Simulation summary

At the HSE06 level, the (101) facet of tetragonal rubidium hexaiodopalladate(IV) in I4/m (d_slab = 19.0 Å) shows a theoretical Eg (direct) of 1.112 eV.
At the r²SCAN level, orthorhombic distrontium stannate(110) in Cmce (d_slab = 10.4 Å) shows a theoretical Eg (direct) of 2.840 eV. Experiment gives bulk Sr2SnO4 (Cmce) an optical gap of 4.6 eV (roughly, at an unstated temperature, by optical absorption).
At the HSE06 level, the (001) surface of LiCaSb in Pnma (8.2 Å film) shows a theoretical Eg (direct) of 1.365 eV.
According to LDA, orthorhombic Hg3Zn2SeTe4(010) in Imm2 (d_slab = 6.6 Å) has a theoretical Eg (direct) of 0.841 eV.
At the HSE06 level, monoclinic TiRuO3(100) in P21/m (d_slab = 10.4 Å) shows a theoretical Eg (direct) of 0.289 eV.
According to HSE12s, rhombohedral ZrTiPt2Si2 in R3m has a theoretical Eg (direct) of 1.988 eV.
According to HSE06, the (11-20) surface of SrPb2Te3 in P-3m1 (4.6 Å film) has a theoretical Eg (direct) of 2.638 eV.
According to rVV10, a nanosheet of monoclinic RhSbS3 in P21/m (thickness 1 layer) has a theoretical Eg (direct) of 0.584 eV.